Calculated properties

Calculations on ZnSn4S5 (I4/mmm) (on the lattice of Sn4ZnSe5) with r2SCAN yield a calculated band gap of 0.86 eV.
With MS2, we obtain for NaLiS2 (P3m1) (P3m1 order with 75% unlike pairs) a calculated band gap of 1.65 eV.
Calculations on TiAl2SrO6 (R32) with PW91 yield a calculated band gap of 1.87 eV.
With HSEsol, we obtain for chalcopyrite SnZnP2 (I-42d) a calculated band gap of 1.63 eV. As measured, SnZnP2 (I-42d) has a band gap of 1.45 eV (298 K).
Calculations on HfSSe (C2/m) (at 1.5 GPa) with LDA (remark: doubtful: the gap is so narrow that the bands may be crossed or inverted) yield a calculated band gap of 0.06 eV.
Calculations on Ni2AsSb (Cm) with revPBE yield a calculated band gap of 0.00 eV.
Calculations on WMoSe4 (P-6m2) with rVV10 yield a calculated band gap of 0.84 eV. In the lab, Mo0.5W0.5Se2 (monolayer, P63/mmc) shows an optical gap of 1.57 eV (monolayer, 300 K, photoluminescence).
Calculations on NaTaOH3 (P-1) with HSE06 yield a calculated band gap of 0.00 eV.
With PBE, we obtain for SnMgSeTe (P4/mmm) a calculated band gap of 0.00 eV.
With HSE03, we obtain for AgYOS (I-4m2) a calculated band gap of 0.75 eV.
Calculations on rhombohedral NbKO3 (R3m) with PBEsol yield a calculated band gap of 2.13 eV.
With HSE06, we obtain for Sc2YLaO6 (Cm) a calculated band gap of 4.77 eV.
Calculations on GaInPAs (P-4m2) (+1.5% biaxial strain in the (001) plane) with PBE0@PBE yield a calculated band gap of 1.74 eV.
Calculations on InAgCs2Cl6 double perovskite (Fm-3m) (+2% uniaxial strain along [111], other dimensions held) with HSE06@PBE yield a calculated band gap of 2.28 eV.
With rSCAN, we obtain for TiBr4 (C2/c) (-1.2% biaxial strain in the (001) plane) a calculated band gap of 1.89 eV.
Calculations on Bi2SeTe2 (R3m) with r2SCAN0 yield a calculated band gap of 1.49 eV. Experimentally, Bi2SeTe2 (R-3m) has a band gap of 0.3 eV.